| Compound | Space group | System | Functional | Remark | Result | experiment |
|---|---|---|---|---|---|---|
| Se | C2/m | - | LDA | - | Fermi velocity averaged over the Fermi surface 5.979 10⁵ m/s | - |
| NaCl-type silver(I) chloride | - | ε_biax = +1.6% in the (111) plane | PBEsol | without LO-TO splitting | ω_max(Γ) 119 cm^-1 | unstrained AgCl (Fm-3m): highest zone-centre phonon = 105 cm⁻¹ (290 K, far-infrared reflection) |
| ordered In0.5Ga0.5Sb | No. 156 | - | PBE | doubtful | Voigt–Reuss–Hill shear modulus 22.42 GPa; E_VRH 56.56 GPa; elastic stiffness c11 71.36 GPa; elastic stiffness c12 26.09 GPa; elastic stiffness c13 18.68 GPa; elastic stiffness c33 86.43 GPa | - |
| germanium | - | - | r2SCAN | - | ν_VRH 0.196; empirical Vickers hardness estimate 8.168 GPa; polycrystalline longitudinal elastic wave velocity v_l 5.209 km/s; polycrystalline transverse sound velocity 3.203 km/s; Θ_D (elastic) 370.7 K | Poisson's ratio = 0.278 (cubic), Vickers hardness = 780 kgf/mm² (diamond), longitudinal speed of sound = 5.5 km/s (single crystal), transverse speed of sound = 3.18 km/s (298 K, quasi-isotropic), Debye temperature = 374 K (diamond, 300 K) |
| ScGe2SbS5 | - | 2D sheet, in-plane strain: +1.5%, biaxial | PBEsol | - | calculated band-gap energy 0.80 eV | - |
| IrNb | No. 51 | fixed WIr cell | PBE | - | N(E) within ~0.2 eV of E_F 0.925 states/eV per atom | - |
| ZnLi | No. 131 | - | MACE-MPA-0 (machine-learned potential) | - | ΔE vs. Fd-3m order 41.92 meV/atom | - |
| Sn3Ge2SiN8 | C2/m | - | PET-OMat-S (machine-learned potential) | - | Voigt–Reuss–Hill shear modulus 117.2 GPa; E_VRH 291.7 GPa | - |